DFT results

CrK3Cl5 in Cmcm / r²SCAN+U+rVV10 / volume per atom 25.3 Å³/atom
Pt3La5 in I4/mcm / GGA-PBE / magnetization M 0.00 Bohr magnetons per atom
MoYBa2O6 in I4/mmm / r²SCAN+U / computed band gap Eg 0.84 eV
MnO(OH) (manganese oxyhydroxide) in P21 / a test of r²SCAN+U's magnetic order (no splitting calculated) / average altermagnetic spin splitting (HSE06) 0.000 eV
BiLuO3 in Pnma / r²SCAN / volume per atom 14.4 Å³/atom
Cs2CuAuO2 in Imm2 / r²SCAN / calculated density 5.99 g/cm^3 / energy relative to competing phases 6 meV/atom / crystal binding energy relative to isolated atoms 3.40 eV per atom
CoTiO2(OH)3 in Cm / r²SCAN+rVV10 / magnetization M 0.00 Bohr magnetons per atom
Cr2Cs2Cl5F in Cc / r²SCAN+U+rVV10 / largest atomic magnetic moment 3.10 μB / net magnetization 0.00 T / FM stabilisation energy against the most favourable competing order -12 meV per magnetic atom
Ta2Ba4O9 in P-3m1 / r²SCAN / magnetization M 0.00 Bohr magnetons per atom
MnFeBe4 in F-43m / r²SCAN / FM stabilisation energy with both spin configurations on a common structure 69.3 meV per magnetic atom / change in E_AFM − EFM per 1% volume expansion -1.85 meV per magnetic atom / excess volume ΔV/V of the FM configuration over the antiparallel configuration -0.85 % / ratio of local moment magnitudes in the ferromagnetic state to those in the antiferromagnetic state 0.95
BaRa2AsAt3 in Pmmm / r²SCAN / calculated density 5.88 g/cm^3
Rb3OCl in R-3c / r²SCAN / calculated density 3.26 g/cm^3 / energy relative to competing phases 33 meV/atom / crystal binding energy relative to isolated atoms 2.78 eV per atom
Cs2CeCl6 in Fm-3m / GGA-PBE / volume per atom 36.8 Å³/atom [expt.: Cs2CeCl6 (P-3m1): volume 32.48 Å³/atom (diffraction)]
Lu2CaSe4 in Fd-3m / r²SCAN+rVV10 / magnetization M 0.00 Bohr magnetons per atom
Ta6MnNi2 in I4/mcm / r²SCAN / calculated density 14.80 g/cm^3 / energy relative to competing phases 59 meV/atom / crystal binding energy relative to isolated atoms 6.84 eV per atom / density of states at the Fermi energy 0.84 per eV per atom
UPa3Sb5 in P63/mcm / r²SCAN+rVV10 / calculated density 10.69 g/cm^3 / energy relative to competing phases 7 meV/atom / crystal binding energy relative to isolated atoms 5.15 eV per atom / density of states at the Fermi energy 0.68 per eV per atom
Pt2PdFeO6 in Cmmm / r²SCAN+U / calculated density 9.60 g/cm^3 / energy relative to competing phases 8 meV/atom
Bi3GaBa2Rb2 in Pm / r²SCAN / magnetization M 0.00 Bohr magnetons per atom
LiLaSiO4 in I-4 / HSE / computed band gap Eg 6.73 eV
OsNaAsO6 in P312 / r²SCAN / computed band gap Eg 0.31 eV
ReP2O7 in Pnnm / r²SCAN / volume per atom 14.6 Å³/atom
TlSbSe2 in P21/m / HSE06+D3 / volume per atom 26.4 Å³/atom [expt.: TlSbSe2 (Cmmm): volume 28.21 Å³/atom (diffraction)]
MoSb2O6 in Pc, no spin / r²SCANh / volume per atom 14.2 Å³/atom [expt.: MoSb2O6 (P-1): volume 14.05 Å³/atom (diffraction)]
FeMgH4 in Cmcm / r²SCAN / volume per atom 7.0 Å³/atom